Compound	Symmetry	Case	Functional	Remark	Result	lab value
CoPtNi4Cu2	P3m1	P = 5 GPa	EAM (force field)	-	volume 11.2 Å³/atom	-
Pb2HfSnO6	P4mm	-	RPBE	-	electron effective mass 0.36 m_e	-
BaSrHfTiO6	Pmmm	+0.75% uniaxial strain along [001]	DFT (PBEsol)	doubtful	hole mass (harmonic mean over directions) 1.242 m_e	-
Ge2Mo3C3Sn2	P3m1	-	vdW-DF-C09	-	volume 17.6 Å³/atom	-
SnSi6C3	Cm	+1.8% shear strain between [100] and [010]	DFT (PBEsol)	-	density of states within about 0.2 eV of the Fermi level 0.215 states/eV per atom; energy relative to the unstrained cell 0.646 meV/atom; shear stress 0.879 GPa	-
TaCoNi2Al2	Amm2	-	DFT (PBEsol)	-	density of states within about 0.2 eV of the Fermi level 0.563 states/eV per atom	-
AgTaO3	R-3c	ε_[0001] = -1.5%, uniaxial	PET-MAD-S 1.6 (machine-learned potential)	-	volume 12.0 Å³/atom	unstrained AgTaO3 (R3c): volume 12.10 Å³/atom (diffraction)
Nb2CO2	-	atomically thin sheet, under an in-plane biaxial strain of +2%	DFT (PBE)	-	theoretical band gap 0.00 eV	-
SbNbO4	P-1	-	DFT (r2SCAN)	-	density 5.502 g/cm³; mean distance to the nearest neighbour 1.915 Å; lattice constant a 5.384 Å; lattice constant b 7.616 Å; lattice constant c 8.365 Å; mean distance from the Sb site to its 3 nearest neighbours 2.049 Å	SbNbO4 (stibiocolumbite, Pna21): density 5.728 g/cm³ (calculated from X-ray cell)
MoPtS4	P-6m2	-	DFT (r2SCAN)	-	density of states within about 0.2 eV of the Fermi level 0.468 states/eV per atom	-
Cs2KAgF6	Fm-3m	-	PBE+D4	-	density of states within about 0.2 eV of the Fermi level 1.049 states/eV per atom	-
CdSnSb2	R3m	-0.75% uniaxial strain along [1-100]	DFT (LDA)	-	density of states within about 0.2 eV of the Fermi level 0.211 states/eV per atom; mean Fermi velocity 4.796 10⁵ m/s; energy relative to the unstrained cell 0.234 meV/atom; uniaxial stress, positive in tension -0.289 GPa	-
Al2AsBi	P3m1	-	DFT (LDA)	without LO-TO splitting	highest zone-center phonon 351 cm-1	-
Sc4YAlN6	C2/m	-	SevenNet-l3i5 (machine-learned potential)	-	volume 11.6 Å³/atom	-
Fe2CoPd	Pmmm	-	DFT (PBEsol)	-	volume 12.1 Å³/atom	-
ordered Ga0.75Al0.25P	Cm	-	HSE06@PBE	-	theoretical smallest direct gap 2.252 eV	-
ordered AlP0.5As0.5	P3m1	-	DFT (PBEsol)	-	elastic constant C33 153.6 GPa; elastic constant C44 37.43 GPa; Poisson's ratio (Hill average) 0.272; Vickers hardness (empirical estimate) 6.432 GPa; longitudinal speed of sound in a polycrystal 6.657 km/s; transverse speed of sound in a polycrystal 3.725 km/s	-
CaSO4	F-43m	at 3 GPa	PBEsol+D3	-	volume 23.9 Å³/atom	CaSO4 (Cmcm) at ambient pressure: volume 12.76 Å³/atom (diffraction)
MnGeO3	R3c	at 2.5 GPa	DFT (PBEsol)	not the ground state	lattice constant a 5.121 Å; lattice constant c 12.94 Å; density 5.953 g/cm³; mean distance to the nearest neighbour 1.914 Å	MnGeO3 (orthopyroxene (enstatite type), Pbca) at ambient pressure: density 4.777 g/cm³ (X-ray lattice constants)
ordered In0.75Ga0.25Se	P3m1	under biaxial strain of -3% in the (0001) plane	PBE+D3(BJ)	-	lowest optical phonon at the zone centre (negative if imaginary) 19.12 cm⁻¹	-
PtCu3	Pm-3m	-	DFT (PBE)	doubtful	mean Fermi velocity 5.874 10⁵ m/s	-
YSi2	P6/mmm	-	PET-OMAD-S (machine-learned potential)	-	elastic constant C44 46.67 GPa; Poisson's ratio (Hill average) 0.392	-
SnTiO4	Pmn21	-	rigid-ion Morse (force field)	-	volume 11.2 Å³/atom	-
Mg8S3Se5	R3m	-	SevenNet-l3i5 (machine-learned potential)	-	volume 25.5 Å³/atom	-
Pb3SnTe4	P4/mmm	-	GFN1-xTB (tight binding)	-	volume 28.9 Å³/atom	-
ordered In0.75Al0.25Bi	P3m1	-	MACE-MPA-0+D3(BJ) (machine-learned potential)	-	shear modulus (Hill average) 9.39 GPa; Young's modulus (Hill average) 26.08 GPa; elastic constant C11 49.33 GPa; elastic constant C12 33.88 GPa; elastic constant C13 30.21 GPa; elastic constant C33 66.62 GPa	-
ZrWN2	R-3m	-	revPBE	-	volume 11.3 Å³/atom	-
Sr2IrVO6	I4/m	under biaxial strain of +3% in the (110) plane	DFT (PBE)	-	energy relative to the unstrained cell 18.38 meV/atom; mean in-plane stress, positive in tension 8.078 GPa	-
LiScTe4	P21/c	-	hybrid DFT (HSE06)	-	theoretical smallest direct gap 0.822 eV	-
GeSSe	Pc	-	DFT (PBE)	-	hole mass (harmonic mean over directions) 0.533 m_e	-
vacancy-ordered double perovskite Cs2PdBr6	Fm-3m	-	PET-OMAD-S (machine-learned potential)	without LO-TO splitting	highest zone-center phonon 257 cm-1	highest zone-centre phonon 255 cm⁻¹ (powder, far-infrared ATR peak)
HfSTe	-	atomically thin sheet, under an in-plane biaxial strain of +0.5%	hybrid DFT (HSE06)	-	theoretical smallest direct gap 1.079 eV	-